Simulation summary

Within r2SCAN meta-GGA, YSb3Se6 [Pmn21] is found to have a magnetic moment of 0.00 μB per atom. rhombohedral LiHoS2 [R-3m] (carriers: electrons) was studied in full matrix elements in PBEsol, on HSE06's bands, where its electron mobility from full matrix elements equals 84 cm²/(V s). The (0001) surface of KPrSnTeSe2 [P3m1] was studied in r²SCAN+rVV10, where its surface energy equals 0.36 J/m². rhombohedral Ni4CoO8 [R-3m] was studied in r²SCAN+U with the gap of HSE06, with independent particles, where its film's extinction coefficient k at 365 nm equals 1.56 and its film's refractive index n at 365 nm equals 3.56. Within r2SCAN meta-GGA, monoclinic Hf3Zr2C2 [P2_1/m] is found to have a volume of 17.4 Å³ per atom. hexagonal Ti3Ru3As2P [P-62m] was studied in r²SCAN+rVV10, where its volume equals 14.3 Å³ per atom. Within HSEsol, CsCuHfSe3 [Cmcm] is found to have a calculated band gap of 1.08 eV. When CsCuHfSe3 (Cmcm) is measured, the band gap is 1.2 eV (powder, diffuse reflectance). trigonal Bi6Sn4Te5 [P-3m1] was studied in r²SCAN+rVV10, where its shear modulus equals 10 GPa and its Young's modulus equals 29 GPa. Within Boltzmann equation in PET-MAD, on a structure that the potential relaxed and DFT didn't, orthorhombic Ag2BaSnTe4 [Ama2] (temperature: 300) is found to have a share of the lattice thermal conductivity that is tunnelling between modes at 300 K by the Boltzmann equation in a learned potential of 21.76 %, a share of the heat-carrying phonons' scattering that is by four-phonon collisions at 300 K by the Boltzmann equation in a learned potential of 11.6 %, a free path beyond which half of the heat is carried at 300 K by the Boltzmann equation in a learned potential of 34.8 nm, a lattice thermal conductivity along a at 300 K by the Boltzmann equation in a learned potential of 0.62 W/(m K), a lattice thermal conductivity along b at 300 K by the Boltzmann equation in a learned potential of 0.43 W/(m K) and a lattice thermal conductivity along c at 300 K by the Boltzmann equation in a learned potential of 0.60 W/(m K). Within r2SCAN meta-GGA, rhombohedral PbSn2As2 [R-3m] is found to have a root-mean-square Fermi velocity of 8.73 10⁵ m/s, a plasma frequency along a of 3.99 eV, a plasma frequency along b of 3.99 eV and a plasma frequency along c of 4.96 eV. Within r2SCAN meta-GGA, rhombohedral Ba6Gd2Te3O18 [R-3m] is found to have a volume of 15.2 Å³ per atom. Within Boltzmann equation in PET-MAD, on a structure that the potential relaxed and DFT didn't, CsBaCuO2 [Pnma] (temperature: 300) is found to have a share of the lattice thermal conductivity that is tunnelling between modes at 300 K by the Boltzmann equation in a learned potential of 11.46 %, a share of the heat-carrying phonons' scattering that is by four-phonon collisions at 300 K by the Boltzmann equation in a learned potential of 9.2 %, a free path beyond which half of the heat is carried at 300 K by the Boltzmann equation in a learned potential of 19.1 nm, a lattice thermal conductivity along a at 300 K by the Boltzmann equation in a learned potential of 1.60 W/(m K), a lattice thermal conductivity along b at 300 K by the Boltzmann equation in a learned potential of 2.05 W/(m K) and a lattice thermal conductivity along c at 300 K by the Boltzmann equation in a learned potential of 1.84 W/(m K).